Simulation summary

When HfZr5N8 [Cm] is calculated with r²SCAN, the formation energy from the elements is -1.79 eV/atom.

We ran Boltzmann equation in r2SCAN+U on Cs4CoTiO6 [C2/m] (temperature: 300) (remark: without scattering by spins) and found that its isotropically averaged lattice contribution to the thermal conductivity at room temperature (DFT+U, r2SCAN functional) is 0.90 W m⁻¹ K⁻¹, its lattice thermal conductivity along the least conductive direction at room temperature (BTE, r2SCAN+U) is 0.61 W m⁻¹ K⁻¹ and its κL,max/κL,min at room temperature from the r²SCAN+U phonon BTE is 2.32.

We ran r²SCAN on Ca3WN3(001) surface [Cmcm] and found that its work function is 2.65 eV.

When BiIrS [P213] (temperature: 600, bands: hse06, carriers: holes, doping: 19) is calculated with strained cells' levels (r2SCAN, without spin-orbit coupling), the hole deformation potential is 2.2 eV.

When BaAg3AuCd [P-6m2] (spin-orbit: if heavy) is calculated with the Boltzmann equation for a metal (on r2SCAN's electron-phonon coupling, with PBEsol's spin-orbit correction), the electron-phonon resistivity ρe-ph at room temperature is 20.49 uOhm cm, the lowest principal value of ρe-ph at room temperature from r2SCAN with any correction for spin-orbit interaction is 11.74 uOhm cm, the ρ_max/ρ_min over directions (r2SCAN, SOC-corrected where applicable) is 2.78, the r2SCAN electron mean free path at room temperature, including any spin-orbit correction is 7.8 nm, the electron Drude lifetime τD at room temperature from r2SCAN, with spin–orbit correction if any is 8.5 fs and the r2SCAN resistivity of a square wire of width 8 nm at room temperature, including any spin-orbit correction is 19.1 uOhm cm.

When magnesium silicon nitride [Pna21] is calculated with r²SCAN (remark: without LO-TO splitting), the highest-frequency Γ mode without LO–TO splitting is 1002 1/cm. In the lab, MgSiN2 (wurtzite-derived orthorhombic, Pna21) shows a highest zone-centre phonon of 1026 cm⁻¹ (powder, Raman).

When TiO(SeO3) [C2/c] is calculated with r2SCAN, of the electrons alone, at long wavelengths, the birefringence Δn is 0.146 and the refractive index n is 2.206.

When NiVO2 [P21/m] is calculated with r²SCAN, the modulus of rigidity (G) is 63 GPa and the Young modulus is 168 GPa.

When LiHoS2 [P-421m] is calculated with r2SCAN+rVV10, the calculated density is 4.73 g/cm^3 and the decomposition energy (negative if stable) is 50 meV/atom.

When Hf2Ti2N3 [C2/m] is calculated with r²SCAN, the calculated density is 9.78 g/cm^3, the decomposition energy (negative if stable) is 0 meV/atom, the cohesion energy is 6.95 eV/atom and the DOS at the Fermi level is 0.42 per eV per atom.

When KNiGa4As2 [R-3m] is calculated with GGA-PBEsol, the K0 is 55 GPa.

We ran r²SCAN on ZnAl3SiN5 [P1] and found that its calculated density is 3.92 g/cm^3, its decomposition energy (negative if stable) is 29 meV/atom and its cohesion energy is 5.42 eV/atom.

We ran r2SCAN+U on TaV2O6 [P1] and found that its frequency of the softest optical mode at the Brillouin-zone center is 161 1/cm.

We ran r²SCAN on Zn2BeO3 [Imm2] and found that its computed Kane parameter Ep for the transition across the lowest direct bandgap is 1.60 eV.

When Ag2SiSeS2 [Cmc21] is calculated with r2SCAN+rVV10, the K0 is 56 GPa.

When NiInO3 [P63/mmc] is calculated with r²SCAN, the K0 is 194 GPa.

When LaC6O [P-3m1] is calculated with r²SCAN, the formation energy from the elements is -0.80 eV/atom.

We ran r2SCAN+rVV10 on SrCd2As2 [P-3m1] and found that its modulus of rigidity (G) is 33 GPa and its Young modulus is 82 GPa.

We ran r²SCAN on Be2GaF7(01-12) surface [R-3] and found that its surface energy γ is 0.44 J/m².

We ran r2SCAN's bands and phonons, by Fröhlich's formula on calcite-type AlBO3 [R-3c] and found that its larger of the electron and hole Fröhlich coupling constants, using r2SCAN phonons is 3.2.

We ran r2SCAN, with independent particles on W4ReN3 [P3m1] and found that its 365 nm k value of the film is 2.53 and its optical constant n of the film at a wavelength of 365 nm is 3.62.

We ran r²SCAN on Ba2Ge [P-62m] and found that its formation energy from the elements is -0.60 eV/atom.

We ran GW (G0W0 from r2SCAN) on Si2BP [I-42d] and found that its computed E_gap is 1.07 eV.

When TiSnO3 [P-31c] (carriers: holes) is calculated with HSE, the minimum vertical separation between the two highest valence bands near the VBM (HSE06) is 0.64 eV.